First-principles data

Within PBEsol+DMFT, YMn2Ga4 in I4/mmm is found to have a calculated band gap of 0.00 eV. Within PET-OMat-S (machine-learned potential), Cd5SeTe4 in Imm2 (remark: without LO-TO splitting) is found to have a highest zone-center phonon frequency of 167 cm-1. Within PBEsol, the (1 0 1) surface plane of Ti5MnRh4 intermetallic in P4/mmm, No. 123 (5.8 Å thick) is found to have a mean distance to the nearest neighbour of 2.436 Å, a distance between the film's outermost nuclei of 4.821 Å and a shortest distance between two atoms of 2.256 Å. Within PBEsol+SOC, Ag substituting for Si in Mg2SiO4 in P-3m1 (1 in 4) is found to have a net spin moment of the cell of 0.998 μB, a largest spin moment on one atom of 0.542 μB and a largest orbital moment on one atom, in size of 0.021 μB. Within r²SCAN, Ta4CrFe3 intermetallic in P4/mmm, No. 123 is found to have a density of states within about 0.4 eV of the Fermi level of 0.707 states/eV per atom, a spin polarisation near the Fermi level of 22.57 % and a largest spin moment on one atom of 1.732 μB. Within LDA, the (0 0 1) surface plane of ReAl12 intermetallic in Im-3, No. 204 (3.7 Å thick) is found to have a density of states within about 0.2 eV of the Fermi level of 0.575 states/eV per atom. Ce2Pd2Pb in P4/mbm was studied in PBEsol, where its volume equals 22.6 Å³/atom. Experimentally, it has a volume of 24.20 Å³/atom (diffraction). Within PBEsol+DMFT, a neutral Bi-on-As antisite defect (BiAs) in Pd5BiAs (palladium bismuth arsenide) in P4/mmm, No. 123 (supercell of 28 atoms) is found to have a largest lasting moment of a d shell in the paramagnet of 0.026 μB and a largest instantaneous moment of a d shell of 0.713 μB.